Within band alignment in G0W0 (on r2SCAN's bands), the (0001) surface of GaSe (space group P-6m2) is found to have an ionisation energy by G0W0 of 6.06 eV and an electron affinity by G0W0 at the most stable face of 4.16 eV. When GaSe (P-6m2) is measured, the ionisation energy is 5.4 eV (ultraviolet photoemission in ultrahigh vacuum). When GaSe (phase not stated) is measured, the electron affinity is 3.35 eV. Within band alignment in G0W0 (on r2SCAN's bands), Cs3CaMgZnAs3(100) surface (space group Aem2) is found to have an ionisation energy by G0W0 of 2.21 eV and an electron affinity by G0W0 of 0.08 eV. Cs2Ba2SrO4(110) surface (space group C2/m) was studied in band alignment in G0W0 (on r2SCAN's bands) (remark: the crystal distorts in a learned potential), where its ionisation energy by G0W0 equals 3.12 eV and its electron affinity by G0W0 at the most stable face equals 0.32 eV. tetragonal germanium dioxide(100) surface was studied in band alignment in G0W0 (on r2SCAN's bands), where its ionisation energy by G0W0 equals 10.12 eV and its electron affinity by G0W0 at the most stable face equals 5.63 eV. Within band alignment in G0W0 (on r2SCAN's bands), BaCaTe2(10-14) surface (space group R-3m) is found to have an ionisation energy by G0W0 of 5.57 eV and an electron affinity by G0W0 at the most stable face of 2.64 eV. Within band alignment in G0W0 (on r2SCAN's bands), Cd5(SH)S4Cl(010) surface (space group Pmn21) is found to have an ionisation energy by G0W0 of 8.63 eV and an electron affinity by G0W0 of 5.99 eV. Within band alignment in G0W0 (on r2SCAN's bands), the (001) surface of Cs3Li2GeAs3 (space group C2/m) is found to have an ionisation energy by G0W0 of 2.30 eV and an electron affinity by G0W0 at the most stable face of 0.46 eV. Within band alignment in G0W0 (on r2SCAN's bands), mercuric fluoride(101) surface (space group P42/mnm) is found to have an ionisation energy by G0W0 of 9.54 eV and an electron affinity by G0W0 at the most stable face of 5.86 eV.